Simulation summary

crystal; space group; theory; result; expt.
Ti3Ni7Al5; R3m; GGA-PBE; "mass density 5.74 g/cc; cohesion energy 4.98 eV/atom; electronic density of states at the Fermi level N(EF) 0.62 per eV per atom"; -
Na2TcF6; P42/mnm; r²SCAN; calculated min. direct gap 4.15 eV; -
CuMo2Cl7; P2_1/m, no. 11; r2SCAN+rVV10; calculated min. direct gap 1.63 eV; -
NaZn2InSe4; I-42m, no. 121; r²SCAN; calculated min. direct gap 1.68 eV; -
Sr2SiS4; P2_1, no. 4; HSE; calculated E_gap 3.98 eV; Sr2SiS4 (monoclinic P21/m): band gap 4.35 eV (powder, diffuse reflectance)
Bi2AcO4I; P4/mmm, no. 123; r2SCAN+rVV10; volume per atom 20.0 Å^3/atom; -
LiMg2Be2B; R-3m, no. 166; r²SCAN; calculated E_gap 0.00 eV; -
potassium fluoborate (KBF4); P4/n, no. 85; r²SCAN; "mass density 2.69 g/cc; formation energy with respect to competing phases 26 meV per atom; cohesion energy 4.99 eV/atom"; KBF4 (orthorhombic, Pnma): density 2.505 g/cm³ (298 K)